Simulation summary

LDA predicts that Er-doped rutile TiO2 with 2 Er replacing Ti and 1 O vacancy per 12 formula units (most stable of the configurations tested, unstressed P1 structure, axes as in ideal rutile with a ≤ b) (remark: the same calculation in PBEsol on the r2SCAN+rVV10 structure missed its lab check; the rutile cell can't hold a distortion that may lower it) has an optical relative permittivity parallel to a of 6.00, an ion-clamped dielectric constant along b of 6.06 and an optical permittivity ε∞ along c of 6.70.
BEEF-vdW on rescaled rev-vdW-DF2 geometries predicts that C diffusion into the Ta(110) surface (C areal density 1.6 nm⁻², initial state: most stable surface site, final state: most stable subsurface site no deeper than 2.15 Å) has an overall energy barrier without zero-point correction of 1.35 eV.
optB86b-vdW predicts that 3R-stacked bilayer WS2 (AbA BcB) (in-plane lattice strained -1% along both axes, site letters run upward, cations lowercase and anions uppercase) (remark: not checked against measurements) has a calculated E_gap of 1.5 eV.
HSE06-D3(BJ)//r²SCAN+rVV10 gives the reaction O-H* + Hf(NMe2)4 → O-Hf(NMe2)3* + HNMe2 (Hf(NMe2)4 = tetrakis(dimethylamido)hafnium) at a full inhibitor layer of butanethiol (bound by BuSH + OH* → C4H9S* + H2O; 5.2 per nm²) on a-InGaZnO4 (6.9 OH/nm²) (1.16 nm² supercell) (remark: not checked against measurements; from a constrained structure, not a true saddle; one patch of a glass that a learned potential made; the slab has a lower form) an apparent activation energy relative to the separated reactants of 4.63 eV, an Ea from the adsorbed state of 5.36 eV and a ΔETS = ETS(with inhibitor) − ETS(without inhibitor), best site on each surface of 6.59 eV.
transition-state theory on HSE06-D3(BJ)//r²SCAN+rVV10 predicts that the reaction [C4H12NSi]* + Ru(tmm)(CO)3 → [C4H12NSi]Ru(tmm)(CO)2* + CO (Ru(tmm)(CO)3 = tricarbonyl(trimethylenemethane)ruthenium) at a full inhibitor layer of bis(dimethylamino)dimethylsilane (bound by SiMe2(NMe2)2 + H* → SiC4H12N* + C2H7N; 2.0 per nm²) on a-TiO2 (4.1 OH/nm²) (cell footprint 1.46 nm², gas pressure set to 10 Pa) (remark: not checked against measurements; an unconfirmed saddle; one patch of a glass that a learned potential made; with estimated vibrations) has a base-10 logarithm of the unimolecular rate constant from the adsorbed state in s⁻¹ at 250 °C of -6.2.
LAK + defect scattering theory predicts that an interstitial N atom in platinum monosilicide (space group Pnma, #62) (remark: not checked against measurements; the crystal distorts easily, so it may depend on the cell; a host atom left its site as it relaxed) has a Δρ0,avg/c in the dilute limit of 38.2 μΩ cm per at.%.
ωB97M-V/SMD//B3LYP-D4 gives the second intermediate in the aqueous cleavage of the B-O bond of B(OH)2-OSi(OH)3 (a cluster model of borosilicate glass) by H3PO4 with H3O⁺ (3 further explicit waters, etchant at 1 mol/L, its parts already together, associative path; at this point: adduct) a WBI(B–O_leaving) of 0.52, a q_IAO(central B) of 0.90 e and an IAO charge q(O) of the leaving atom of -0.76 e.
scalar-relativistic LDA predicts that an isolated pair of neutral Li and Mo atoms (lowest electronic state found, classical scattering by the repulsive part of the potential, by centre-of-mass energy) (remark: not checked against measurements) has a transport cross-section σtr at E = 100 eV of 1.94 Å², a transport cross-section σtr at E = 300 eV of 1.01 Å², a transport cross-section σtr at E = 1000 eV of 0.439 Å² and a transport cross-section σtr at E = 3000 eV of 0.166 Å².
CCSD(T)//ωB97X-D3(BJ) predicts that gaseous XeF2 (name: xenon difluoride) (remark: not checked against measurements) has a vertical ionization potential of 12.39 eV, a first adiabatic ionization energy of 12.36 eV, a vertical electron affinity of 0.49 eV, an EA (adiabatic) of 2.30 eV and a vertical detachment energy (VDE) of the anion of 4.28 eV.
one-shot HSE06 on r²SCAN+rVV10 orbitals and geometries predicts that an isolated slab with 16 metal-atom layers built from bulk P21/c HfO2 in the (110) orientation (uncovered surfaces) (remark: this method missed its lab check; the k-mesh can miss a band edge) has an ionization energy (IE) from the bulk VBM to the mean vacuum level of the two faces of 6.95 eV.
RPBE predicts that CrB-type scandium monosilicide (c < a < b setting) has a lattice parameter a of 4.029 angstrom, a b-axis length of 9.987 angstrom and a lattice constant c of 3.694 angstrom. As measured, it has a = 3.988, b = 9.882, c = 3.659 Å (powder, experimental cell quoted from ICSD 42946, on the paper's own axes).
PBEsol gives diffusion of the Al vacancy in bulk L12 Al3Sc (remark: not checked against measurements) a migration energy of 0.99 eV.
B2GP-PLYP-D3(BJ)//ωB97X-D3(BJ) predicts that the gas-phase dissociation RhBr(CO)2 → RhBr(CO) + CO (remark: not checked against measurements) has a BDE at 0 K of 2.13 eV.
rev-vdW-DF2 predicts that the surface reaction SiH2_ads → SiH_ads + H_ads on NiSi(010) terminated by both Ni and Si atoms (axis convention b < a < c) (remark: the saddle has no imaginary mode on a rigid slab) has a Si–H distance in the transition state, breaking bond of 1.89 angstrom, a transition-state net Bader charge of the adsorbate of -0.31 e and a ZPE correction to the forward barrier of -0.04 eV.
ωB97X-D3(BJ) gives gaseous GaMeI2 (name: diiodo(methyl)gallium) a ZPE of 1.026 eV, a smallest harmonic wavenumber of 36 1/cm and a maximum harmonic vibrational wavenumber of 3179 1/cm.
transition-state theory on rev-vdW-DF2//r²SCAN+rVV10 gives the reaction O-H* + Zr(NMe2)4 → O-Zr(NMe2)3* + HNMe2 (Zr(NMe2)4 = tetrakis(dimethylamido)zirconium) at a full inhibitor layer of acetic acid (bound by AcOH + OH* → C2H3O2* + H2O; 3.4 per nm²), less one molecule per cell, on a-SiO2 (4.1 OH/nm²) (cell footprint 1.45 nm², gas pressure set to 10 Pa) (remark: not checked against measurements; from a constrained structure, not a true saddle; one patch of a glass that a learned potential made; the slab has a lower form; with estimated vibrations) a base-10 logarithm of the reverse rate coefficient in s⁻¹ at 250 °C of 0.8 and a log10 of the reactive sticking probability at 250 °C of -2.5.